## BeTe (F-43m)
DFT-PBE results
calculated direct band gap: 3.635 eV
experimental value: smallest direct gap 4.2 eV

## w-BN (P63mc), at 9 GPa
PBE0 results
calculated direct band gap: 10.82 eV
experimental value: BN (hexagonal (h-BN), P63/mmc): smallest direct gap 6.4 eV (film, 300 K, photocurrent spectroscopy)

## orthorhombic SiS2 (Ibam), +2.4% biaxial strain in the (100) plane
r2SCAN+rVV10 results
calculated direct band gap: 3.441 eV

## Sr2PI (R-3m)
BLYP+D3(BJ) results
calculated direct band gap: 1.827 eV

## KTlO2 (R-3m)
PBE0@PBE results
calculated direct band gap: 2.899 eV

## Al2BAs3 (P3m1), [1-100]–[0001] shear strain: +2.4%
HSE06@PBE results
calculated direct band gap: 1.128 eV

## zinc-blende AlP (F-43m), +2% biaxial strain in the (001) plane
GW (G0W0@PBE) results
calculated direct band gap: 3.835 eV
experimental value: unstrained AlP (cubic, F-43m): smallest direct gap 3.6 eV (4.2 K, at Γ point)

## ceria (CeO2), at 2.5 GPa
PBE0 results
calculated direct band gap: 4.563 eV
experimental value: CeO2 (fluorite, Fm-3m) at ambient pressure: smallest direct gap 3.37 eV (powder, diffuse reflectance)

## rock-salt KF
rSCAN results
calculated direct band gap: 6.938 eV
experimental value: band gap 10.8 eV

## B3 BeSe
GW (G0W0@PBEsol) results
calculated direct band gap: 5.766 eV
experimental value: smallest direct gap 5.5 eV (zincblende, direct gap at zone centre)

## GaYN2 (P-4m2), -3% biaxial strain parallel to (001)
GW (G0W0@PBEsol) results
calculated direct band gap: 2.707 eV

## Mg3As2 (P-3m1), using the Mg3Sb2 cell parameters
DFT-PBE results
remark: doubtful: the gap is so narrow that the bands may be crossed or inverted
calculated direct band gap: 0.027 eV
experimental value: unstrained Mg3As2 (cubic, Ia-3): band gap 2.6 eV

## Cd2SSe (P3m1)
DFT-PBEsol results
calculated direct band gap: 0.660 eV

## ZnO (F-43m), +1.2% biaxial strain in the (001) plane
GW (G0W0@LDA) results
calculated direct band gap: 2.089 eV
experimental value: unstrained ZnO (zinc blende, F-43m): band gap 3.27 eV

## rock-salt BaS, +1.5% equibiaxial strain in (111), other strain components zero
PBE0 results
calculated direct band gap: 4.126 eV
experimental value: unstrained BaS (NaCl type, Fm-3m): smallest direct gap 3.94 eV (single crystal, 2 K, direct gap at X point)

## t-ZrO2, uniaxial [110] strain of +1%
mBJ results
calculated direct band gap: 5.030 eV
experimental value: ZrO2 (tetragonal, P42/nmc): smallest direct gap 5.87 eV (film, nanostructure, 5 nm layers in Al2O3 nanolaminate, Al2O3 absorption subtracted, optical transmission and reflection)

## AlBNP (P3m1)
hybrid DFT (HSE06) results
calculated direct band gap: 2.218 eV

## zinc-blende MgSe (F-43m)
GW (G0W0@PBE) results
calculated direct band gap: 4.139 eV
experimental value: band gap 4.05 eV (zinc blende, 300 K)

## MgHgS2 (P-4m2)
GW (G0W0@PBE) results
calculated direct band gap: 1.960 eV

## Ga3P2Sb (I-4m2), on the lattice of Ga3P2As
HSE06@PBE results
calculated direct band gap: 1.279 eV
experimental value: Ga3P2Sb (alloy, F-43m): band gap 1.65 eV (film)

## BiLiSe2 (R-3m)
DFT (LDA) results
calculated direct band gap: 0.799 eV

## α-alane (AlH3), at 20 GPa
GW (G0W0@PBE) results
calculated direct band gap: 5.376 eV
experimental value: AlH3 (R-3c) at ambient pressure: optical gap 3.72 eV (powder, UV-vis diffuse reflectance absorption edge)

## zinc-blende ZnS, uniaxial [111] strain of -1%
HSE06@PBE results
calculated direct band gap: 3.374 eV
experimental value: unstrained ZnS (zincblende, F-43m): band gap 3.66 eV (300 K, direct)

## wurtzite BP, -1.2% biaxial strain parallel to (11-20)
GFN1-xTB (tight binding) results
calculated direct band gap: 2.502 eV
experimental value: BP (F-43m): smallest direct gap 4.25 eV (film, photo- and electroreflectance)